According to HSE12, tetragonal Cd₄Cu in I4/mmm (keeping the Au₄Cu lattice) has a calculated band gap of 0.00 eV. At the DFT-r2SCAN level, monoclinic NbW₄Mo in C2/m (P = 2 GPa) shows a calculated band gap of 0.00 eV. At the DFT-HSE06 level, B5AlAs2Sb4 in P3m1 shows a calculated band gap of 0.00 eV. At the DD-r2SCANH level, monoclinic CaAlInO₄ in P2₁/m shows a calculated band gap of 5.85 eV. According to WC, tetragonal LaInC in P4/nmm (keeping the LaInO lattice) has a calculated band gap of 0.00 eV. At the vdW-DF level, orthorhombic Sc₃VO₄Br₄ in Fmm2 (P = 6 GPa) shows a calculated band gap of 0.50 eV. According to HSE06+D3, monoclinic TeCl₃ in Cm has a calculated band gap of 3.64 eV. According to DFT-r2SCAN, orthorhombic TiSiO₄ in Cmmm has a calculated band gap of 1.49 eV. At the DFT-PBEsol level, orthorhombic Ca₂AsN₃ in Cmc2₁ shows a calculated band gap of 2.61 eV. At the DFT-PBEsol level, tetragonal SrMg₂As₂ in I4/mmm shows a calculated band gap of 0.27 eV. According to HSEsol, SrRhZn in P-6m2 has a calculated band gap of 0.00 eV. At the evGW0@r2SCAN level, cubic MgK₂ZnF₆ in Fm3̄m shows a calculated band gap of 11.06 eV. According to DFT-HSE06, monoclinic In₂B₃As₄Sb in Cm has a calculated band gap of 0.41 eV. According to DFT-HSE06, ScVO4 in P2/c (-0.8% uniaxial strain along [010]) has a calculated band gap of 3.37 eV. In the lab, unstrained ScVO4 (I41/amd) shows an optical gap of 3.49 eV (77 K, lowest band of the luminescence excitation spectrum). At the GW (G0W0@r2SCAN) level, Rb3SbTe3 in R3m shows a calculated band gap of 2.22 eV. According to DFT-HSE06, NbRh3 in Pm-3m (+3% biaxial strain in the (110) plane) has a calculated band gap of 0.00 eV. At the DFT-HSE06 level, monoclinic InSeS in P2₁/c shows a calculated band gap of 2.14 eV. At the r2SCAN+D3(BJ)-ATM level, tetragonal Cu₂TlAlTe₄ in I4̄2m shows a calculated band gap of 0.00 eV. According to DFT-HSE06, trigonal MgBe₂P₂ in P3̄m1 has a calculated band gap of 1.30 eV. At the DFT-HSE06 level, CuAg2C3N3S3 in Cm (+3.6% biaxial strain in the (001) plane) shows a calculated band gap of 3.17 eV. At the DFT-HSE06 level, tetragonal ordered In₀.₇₅Al₀.₂₅P in I4̄2m shows a calculated band gap of 2.01 eV. Experiment gives In0.75Al0.25P (alloy, P63mc) a band gap of 2.05 eV (nanostructure, 300 K, cathodoluminescence). At the DFT-r2SCAN level, Cd4SSe2Te in P-4m2 (at 6 GPa) shows a calculated band gap of 1.19 eV. According to DFT-HSE06, trigonal Ca₂Au₂PSb in P3m1 (P = 2 GPa) has a calculated band gap of 0.00 eV. According to DFT-HSE06, HfOsCoGa in F-43m (on the lattice of HfFeCoGa) has a calculated band gap of 0.00 eV. At the HSE03 level, MgCdCl2 in C2/m shows a calculated band gap of 0.41 eV. At the DFT-HSE06 level, orthorhombic TiWN in Imma shows a calculated band gap of 0.00 eV. At the DFT (LDA) level, trigonal Pt₃Se₄Te₂ in P3m1 (-0.8% [112̄0] uniaxial strain) shows a calculated band gap of 0.00 eV. According to DFT-HSE06, zincblende AlAs in F4̄3m (+1.5% biaxial (110) strain at constant perpendicular cell length) has a calculated band gap of 2.06 eV. When unstrained AlAs (zinc blende, F-43m) is measured, the band gap is 2.1 eV (photoresponse of surface barrier contact). According to TPSS, monoclinic PdP₂ in C2/c has a calculated band gap of 0.32 eV. When it is measured, the band gap is 0.65 eV. According to HSEsol, monoclinic Hg₂Zn₂Se₃Te in Cm (keeping the Cd₂Zn₂Se₃Te lattice) has a calculated band gap of 0.70 eV. At the DFT-HSE06 level, trigonal AcHgO₆I in P312 (ε_biax = -3% in the (0001) plane) shows a calculated band gap of 3.26 eV. At the PBEsol+DMFT level, orthorhombic Hf₂CoN in Cmcm (uniaxially strained by -2.4% along [010], zero transverse strain) shows a calculated band gap of 0.00 eV.